DFT results

| formula | symmetry | case | experimental value | functional | result |
|---|---|---|---|---|---|
| ScNbC2 | R-3m | neutral Nb vacancy, 28-atom supercell, elemental reference states | - | DFT-PBEsol | defect formation energy 9.53 eV |
| Li3AlGa2S3Se3 | Cm | (010) surface, 16.5 Å film | - | DFT-PBEsol | calculated band gap 1.05 eV |
| ordered TiSi0.5Ge0.5 | Pmmm | neutral H interstitial, 32 atoms per supercell | - | DFT-PBE | largest shift of a host atom 0.177 Å |
| Ag3AuAs4O12 | C2 | - | - | PBE+D4 | mean electron mass 0.59 m_e |
| BaAg4Sb2 | R-3m | neutral Ag vacancy (10-fold site), 28-atom supercell, elemental reference states | - | DFT-PBEsol | defect formation energy 0.39 eV |
| cubic barium metastannate | Pm-3m | Cl substitutional on O, 1-in-24 replacement | undoped BaSnO3 (perovskite, Pm-3m): band gap 3.1 eV | PBE+D3 | calculated widest gap near the Fermi level 1.014 eV; calculated gap between filled and empty levels 0.000 eV |
| SnPtSe4 | P2/m | Sb substituting for Se (next to 1 Pt and 2 Sn), 1 in 16 | - | DFT-PBEsol | density of states within about 0.4 eV of the Fermi level 0.263 states/eV per atom |
| LiPt | P-6m2 | - | volume 13.62 Å³/atom (diffraction) | DFT-PBE | volume 13.9 Å³/atom |
| MoIrO4 | P21/c | - | - | TPSS | net moment 0.17 μB/atom |
| SnGe7Si2 | Cm | P substituting for Ge (site 4 of 7), 1 in 21 | - | DFT-PBEsol | density of states within about 0.4 eV of the Fermi level 0.163 states/eV per atom |
| titanium(IV) oxide(B) | C2/m | (100) face, t_film = 11.5 Å | TiO2 (rutile, P42/mnm): electron affinity 4 eV | PBEsol+U | electron affinity 4.20 eV |
| TiSnGe4O12 | C2 | - | - | HSE03 | calculated band gap 4.73 eV |